Computed values

Ba3InS4Cl (I4/mcm) (on the r2SCAN+rVV10 structure) was studied in r²SCAN with spin-orbit coupling, where its calculated band gap equals 3.27 eV. As measured, InTe (Fm-3m) has a = 6.154 Å. Within r²SCAN+rVV10, NaCl-type indium monotelluride is found to have a lattice constant a of 6.190 Å. Experimentally, SrSe (Fm-3m) has a band gap of 3.81 eV (single crystal, optical spectra). Within SCAN, rock-salt strontium selenide is found to have a calculated band gap of 2.64 eV. CdCl2-type CoCl2 (R-3m) was studied in r²SCAN+D4 (remark: in its own antiferromagnetic order), where its net magnetic moment equals 0.00 μB per atom.